When the (001) surface of AlTaO4 [P2/c] (9.8 Å film) is calculated with DFT-PBEsol, the calculated band gap is 2.96 eV.

We ran hybrid DFT (HSE06) on an isolated sheet of SrCdBr4 and found that its calculated band gap is 4.40 eV.

We ran DFT-PBEsol on a (110) thin film of PbBi (about 12 Å thick ({100} on the underlying cubic axes), with In for the outermost Pb) and found that its calculated band gap is 0.00 eV.

We ran DFT-PBEsol on the (110) face of zincblende AlN (6.2 Å film) and found that its calculated band gap is 2.50 eV. As measured, bulk AlN (zincblende, F-43m) has a band gap of 5.4 eV (298 K).

When a (0001) thin film of In2O3 (about 10 Å thick, with Y for the outermost In) is calculated with HSE06@PBE, the calculated band gap is 3.31 eV.

We ran DFT (LDA) on Hf3Ti2MoN6 [P-62m] and found that its calculated band gap is 0.00 eV.

When a sheet of BP [P-6m2] (3 layers) is calculated with DFT (LDA), the calculated band gap is 0.72 eV. In experiments on bulk BP (zinc blende, F-43m), the band gap is 2.0 eV.

When the (001) face of ZrGeO4 [I4_1/a, #88] (5.3 Å film) is calculated with BLYP, the calculated band gap is 3.66 eV.

We ran hybrid DFT (HSE06) on tetragonal GeO2 and found that its calculated band gap is 3.06 eV. When it is measured, the band gap is 4.6 eV (rutile, single crystal, spectroscopic ellipsometry).

We ran RPBE on the (010) surface of In2GaAsSb2 [Imm2] (13.5 Å film) (remark: doubtful: so small a gap may close between the k-points) and found that its calculated band gap is 0.05 eV.

We ran revPBE+D3 on A-type Lu2O3 [P-3m1] and found that its calculated band gap is 3.97 eV. When Lu2O3 (cubic, Ia-3) is measured, the band gap is 5.8 eV.

When double perovskite Ba2LiReO6 [Fm-3m, #225] is calculated with DFT (r2SCAN), the calculated band gap is 2.20 eV.